Formula & Symmetry & Functional & Remark & Average volume per atom [Å^3/atom] & lab value \\
\hline
ordered Zr$_{0.25}$Ti$_{0.75}$N & I4/mmm & r²SCAN & - & 10.2 & - \\
Rh$_3$Sn & Pm$\bar{3}$m & r²SCAN & - & 15.1 & - \\
Rb$_2$NaRhCl$_6$ & P$\bar{3}$m1 & GGA-PBEsol & - & 27.7 & - \\
Cd3Zn2Se2Te3 & Imm2 & r²SCAN & - & 29.8 & - \\
ordered In$_{0.75}$Ga$_{0.25}$Sb & Pm$\bar{3}$m & GGA-PBEsol & - & 26.5 & - \\
In$_6$GaSn$_2$ & C2/m & LDA & - & 24.3 & - \\
IrNi$_4$Zn$_5$ & P4/mmm & GGA-PBEsol & - & 11.9 & - \\
Mg2MnSe3 & Imm2 & PET-OMat-S+D3(BJ) (machine-learned potential) & not the ground state & 25.3 & - \\
Ca2HFBr2 & P-4m2 & HSE06+D3(BJ) & - & 18.8 & - \\
Cd$_2$HgO$_3$ & R$\bar{3}$m & BEEF-vdW & - & 16.2 & - \\
Nb$_4$Sn$_3$ & I4/mmm & PET-OMat-S (machine-learned potential) & - & 19.9 & - \\
Hg2Zn2S3Se & Cm & r²SCAN & - & 23.4 & - \\
YNiIn & P-62m & r²SCAN & - & 20.0 & - \\
SrNiSn$_2$Pb & Imm2 & PET-OMat-S (machine-learned potential) & - & 26.2 & - \\
LaAlGe$_2$ & P$\bar{3}$m1 & LDA & - & 21.9 & - \\
ordered ScPt$_5$Sb$_{0.5}$As$_{0.5}$ & I4/mmm & vdW-DF3-opt1 & - & 16.7 & - \\
GaAlSbAs & P1 & GGA-PBEsol & - & 25.8 & - \\
ordered Zn$_{0.5}$Mg$_{0.25}$Cd$_{0.25}$S$_{0.75}$Se$_{0.25}$ & Pm & WC & - & 22.1 & - \\
ZrTa$_5$Mo$_6$ & Immm & r²SCAN & - & 16.9 & - \\
La$_2$ZrScBiSb & Imm2 & vdW-DF-cx & - & 28.5 & - \\
Mg2Sc2Pd5Pt7 & I-42m & r²SCAN & - & 15.4 & - \\
Ca$_2$In & Pnma & PET-MAD-S 1.6 (machine-learned potential) & - & 32.0 & volume 32.53 Å³/atom (diffraction) \\
NiB & Pnma & GGA-PBEsol & - & 7.9 & NiB (Cmcm): volume 8.02 Å³/atom (diffraction) \\
Ta3TiCu6Ga2 & Cm & HSE & - & 14.6 & - \\
MnBiO$_4$ & I4$_1$/amd & r²SCAN & - & 14.0 & - \\
ordered SnSi$_{1.5}$Ge$_{0.5}$C$_2$ & Imm2 & r²SCAN & - & 14.2 & - \\
Ti$_2$Co$_3$Cu$_3$ & Fmmm & MACE-MPA-0 (machine-learned potential) & - & 12.1 & - \\
ordered Ba$_{0.5}$Ca$_{0.5}$As & P$\bar{6}$m2 & BEEF-vdW & - & 32.4 & - \\
InSiO$_3$ & P$\bar{3}$1m & r²SCAN & - & 13.5 & - \\
BaSr2Ag6 & P6/mmm & r²SCAN & - & 27.7 & - \\
PdPt$_3$Ni$_6$ & Pm & MACE-MPA-0 (machine-learned potential) & - & 13.0 & - \\
Li$_2$TlCl$_3$ & Immm & HSE & - & 22.9 & - \\